First-principles data

compound & space group & system & theory & remark & result & experiment \\
\hline
MnS & Cmc21 & - & DFT (PBEsol) & doubtful & hole eff. mass (directional harmonic avg.) 1.195 m_e & - \\
ordered Cs₀.₅Li₀.₅Te₀.₂₅Se₀.₇₅ & P3m1 & pressurized to 0.5 GPa & HSE06@PBE & - & computed smallest valence-to-conduction band gap at the same k-point 1.712 eV & - \\
In2TeSe & P63mc & - & r2SCAN+D3(BJ) & - & volume per atom 32.8 Å3/atom & - \\
CuAu-ordered GaP₀.₅As₀.₅ & - & - & PBE+D3(BJ) & - & Voigt–Reuss–Hill shear modulus 47.43 GPa; E_Hill 117.9 GPa; elastic stiffness c11 148.6 GPa; elastic stiffness c12 25.89 GPa; elastic stiffness c13 54.53 GPa & - \\
AuAlCl₄ & C2/m & - & PBE+D3(BJ) & - & shortest Al–neighbor distance in the first coordination shell 2.316 Å; first-shell Al bond distance (max.) 2.365 Å & - \\
FeAs & P63/mmc & started as P63/mmc & MS2 & doubtful: it includes the strain energy of another functional's geometry & formation energy -0.14 eV atom⁻¹ & FeAs (westerveldite, Pnma): formation enthalpy = -43.51 kJ/mol (298.15 K) \\
ordered HgCaAs₀.₅Sb₀.₅ & P4mm & - & DFT (PBE) & - & volume per atom 31.9 Å3/atom & - \\
FeAsS & P21/c & +2.25% shear strain between [100] and [010] & WC & doubtful & hole eff. mass (directional harmonic avg.) 2.181 m_e & - \\
cubic cesium silver bismuth chloride & - & - & r2SCAN meta-GGA & without LO-TO splitting & highest-frequency Γ mode without LO–TO splitting 275 cm-1 & highest zone-centre phonon = 282 cm⁻¹ (powder, Raman) \\
NaAgCuF4 & Pc & +4.5% shear strain between [010] and [001] & DFT-LDA & - & ⟨dNN⟩ 1.994 Å; shortest F–neighbor distance in the first coordination shell 1.881 Å; first-shell F bond distance (max.) 1.910 Å & - \\
CSi₂ & P3m1 & - & DFT (PBEsol) & - & N(E) within ~0.4 eV of EF 0.328 states/eV per atom & - \\
Mo2S3Se & Pmm2 & - & DFT-LDA & doubtful: it includes the strain energy of another functional's geometry & formation energy -0.99 eV atom⁻¹ & - \\
MgZn2O3 & Imm2 & - & LAK & - & hole eff. mass (directional harmonic avg.) 0.855 m_e & - \\
Sr₂RhO₂S₂ & Imm2 & +1.5% strain applied along the [001] axis & DFT (PBE) & - & unit cell dimension a 4.008 Å; lattice parameter b 4.526 Å; c-axis lattice parameter 14.54 Å; crystallographic density Dx 4.713 g/cm³; ⟨dNN⟩ 2.302 Å; shortest S–neighbor distance in the first coordination shell 2.345 Å & - \\
ordered Mg₀.₅Zn₀.₅O & P3m1 & P3m1 site ordering, fraction of unlike pairs = 17% & DFT (PBE) & - & energy relative to the P3m1 ordering with 33% unlike pairs 2.051 meV atom⁻¹ & - \\
In2GaAlP4 & Cm & - & DFT-LDA & - & computed smallest valence-to-conduction band gap at the same k-point 1.044 eV & - \\
gamma-nickel & - & - & DFT (PBE) & - & volume per atom 10.9 Å3/atom & volume = 10.94 Å³/atom (293 K, diffraction) \\
WMoO6 & P4cc & at 5 GPa & HSE06@PBE & - & computed band gap Eg 2.56 eV & - \\
Co₆GeSi₅ & Pmm2 & -2.25% strain applied along the [001] axis & DFT (PBEsol) & - & volume per atom 11.0 Å3/atom & - \\
ordered Sn₀.₁₂₅Si₀.₈₇₅C & P3m1 & - & DFT (PBE) & - & ε(0) 11.0 & - \\
Ga₂Al₃BN₆ & P3m1 & - & MACE-MPA-0 (machine-learned potential) & - & volume per atom 10.2 Å3/atom & - \\
TiSn2S6 & - & sheet, +0.75% biaxial strain in its plane & TPSS & - & EA 5.88 eV & - \\
Cu2AsBr & P3m1 & - & DFT (PBEsol) & - & softest optical mode frequency at q = 0 (negative if unstable) 55.48 cm-1 & - \\
Sr₂RuSnO₆ & P4/mmm & pressurized to 5 GPa & HSE06 hybrid DFT & - & computed band gap Eg 0.00 eV & - \\